Simulation summary

NiSb2Te5 (P-1) by r2SCAN+rVV10 → average volume per atom 30.0 Å³ per atom
Au3CuNbAs3 (C2/m) by r2SCAN+rVV10 → average volume per atom 17.4 Å³ per atom
Mo2WMgSe6 (P1) by r2SCAN+rVV10 → average volume per atom 21.1 Å³ per atom
MnO3 (R-3c) by DFT (r2SCAN) → average volume per atom 9.5 Å³ per atom
SnMo2O5 (P21/c) by r2SCAN+rVV10 → average volume per atom 13.0 Å³ per atom
silver orthovanadate (P21/m) by hybrid DFT (HSE06) → average volume per atom 15.7 Å³ per atom [lab value: Ag3VO4 (C2/c): volume = 14.58 Å³/atom (100 K, diffraction)]
nickel disulfide (P-3m1) by r2SCAN+rVV10 → average volume per atom 15.6 Å³ per atom [lab value: NiS2 (Pa-3): volume = 15.24 Å³/atom (135 K, diffraction)]
Ga5Ge2 (P4/mmm) by DFT (r2SCAN) → average volume per atom 18.8 Å³ per atom
MnLa2SrO6 (Pmmn) by r2SCAN+U → average volume per atom 13.5 Å³ per atom
Ba2Sr6Ti5Re3O24 (P4/mmm) by r2SCAN+U → average volume per atom 12.3 Å³ per atom
NiSb3O6 (Cmmm) by r2SCAN+U+rVV10 → average volume per atom 12.4 Å³ per atom
FeNi3Sn4 (P-3m1) by DFT (r2SCAN) → average volume per atom 17.5 Å³ per atom
Sc2FeCuO6 (Pmmn) by r2SCAN+U → average volume per atom 11.0 Å³ per atom
Ga8Zn7AgSc48C16 (Fm-3m) by DFT (r2SCAN) → average volume per atom 18.0 Å³ per atom
Ni3CoScAs4 (Pm) by r2SCAN+rVV10 → average volume per atom 14.6 Å³ per atom
Be2AlGe2N5 (P-3m1) by DFT (r2SCAN) → average volume per atom 9.2 Å³ per atom